Simulation summary

We ran PBE+D3(BJ) on CdTe (cadmium(II) telluride) (+2.4% biaxial strain in the (001) plane) and found that its energy relative to the unstrained cell is 4.537 meV/atom and its mean in-plane stress, positive in tension is 0.842 GPa.
When In₂Pd₃Ge (space group R3̄m, no. 166) (on the lattice of Ca2Pd3Ge) is calculated with LDA, the density of states within about 0.2 eV of the Fermi level is 0.578 states/eV per atom.
When BAs (boron monoarsenide) (space group Fmm2, no. 42) is calculated with LDA, the volume is 18 Å³ per atom. Experimentally, BAs (F-43m) has a volume of 13.63 Å³/atom (diffraction).
We ran LDA on In2CS (space group R3m) (remark: doubtful) and found that its formation energy is 0.2 eV per atom.
When Ti₃Co₃Ge₂Si (space group P6̄, no. 174) is calculated with PBE, the volume is 14 Å³ per atom.
We ran PET-OMat-S (machine-learned potential) on InGa2Al3N6 (space group P3m1) (-3% uniaxial strain along [0001]) and found that its volume is 12 Å³ per atom.
We ran r2SCAN+D3(BJ) on WMoS₂Se₂ (space group Pm, no. 6) (-1.5% biaxial strain in the (001) plane) and found that its theoretical smallest direct gap is 1.551 eV. Measurements on WMoS2Se2 (alloy, P63/mmc) find an optical gap of 1.74 eV (nanostructure, UV-Vis absorbance).
We ran PBE on 8H-carborundum (-1.5% uniaxial strain along [11-20]) and found that its hole mass (harmonic mean over directions) is 0.661 m_e, its energy relative to the unstrained cell is 3.470 meV/atom and its uniaxial stress, positive in tension is -7.113 GPa. Experiment gives unstrained SiC (6H, P63mc) a hole mass of 1 m_e.
When a nanosheet of PbSe (lead monoselenide) (+2.4% biaxial strain in its plane) is calculated with LAK, the theoretical smallest direct gap is 1.931 eV.
We ran PW91 on WTa₂ (space group I4/mmm, no. 139) and found that its theoretical band gap is 0.0 eV.
We ran MACE-MPA-0 (machine-learned potential) on In₂GaN₃ (space group P3m1, no. 156) and found that its formation energy is -0.1 eV per atom.
We ran r2SCAN+D3(BJ) on TaSnS4 (space group P2/m) (on the lattice of TaPtS4) and found that its density of states within about 0.2 eV of the Fermi level is 0.368 states/eV per atom.
When ZrN (space group Fm-3m) (at 10 GPa) is calculated with PBEsol, the density of states within about 0.2 eV of the Fermi level is 0.313 states/eV per atom and the mean Fermi velocity is 10.69 10⁵ m/s.
We ran GW (G0W0 from PBE) on InGaN₂ (space group P3m1, no. 156) (on the lattice of InAlN2) and found that its theoretical band gap is 1.1 eV. As measured, In0.5Ga0.5N (alloy, wurtzite, P63mc) has a band gap of 1.75 eV (film, 295 K, optical absorption).
We ran WC on HfNiSi₂ (space group P4/mmm, no. 123) and found that its formation energy is -0.5 eV per atom.
We ran GFN1-xTB (tight binding) on NbMoS2Se2 (space group P3m1) and found that its volume is 18 Å³ per atom.
When CSi₅ (space group P6̄m2, no. 187) (+1% biaxial strain in the (0001) plane, other dimensions held) is calculated with LDA, the density of states within about 0.4 eV of the Fermi level is 0.125 states/eV per atom.
When ScCuS₂ (space group P3m1, no. 156) (-1.6% uniaxial strain along [0001]) is calculated with PBEsol, the theoretical band gap is 0.8 eV. As measured, unstrained ScCuS2 (P3m1) has a band gap of 1.8 eV (optical absorption).
When AlGaB₂N₄ (space group Amm2, no. 38) is calculated with PBE0@PBE, the theoretical band gap is 5.1 eV.
When Hf3W3C5 (space group Cm) (+0.5% biaxial strain in the (001) plane) is calculated with PBE, the density of states within about 0.4 eV of the Fermi level is 0.363 states/eV per atom.
When Mg₄S₃Te (space group P3m1, no. 156) is calculated with PBEsol, the elastic constant C13 is 35.18 GPa, the elastic constant C33 is 79.92 GPa, the elastic constant C44 is 12.38 GPa, the Poisson's ratio (Hill average) is 0.361, the longitudinal speed of sound in a polycrystal is 5.159 km/s and the transverse speed of sound in a polycrystal is 2.406 km/s.
When CoNi₃Si₈ (space group Pmmm, no. 47) (+1% biaxial strain in the (001) plane) is calculated with GFN1-xTB (tight binding), the energy relative to the unstrained cell is 1.210 meV/atom and the mean in-plane stress, positive in tension is 1.316 GPa.
We ran PBE on Fe₅CoTe₆ (space group P3̄m1, no. 164) and found that its formation energy is 0.0 eV per atom.
When Mo₄FeS₈ (space group F4̄3m, no. 216) is calculated with PET-OMat-S (machine-learned potential), the bulk modulus is 88 GPa.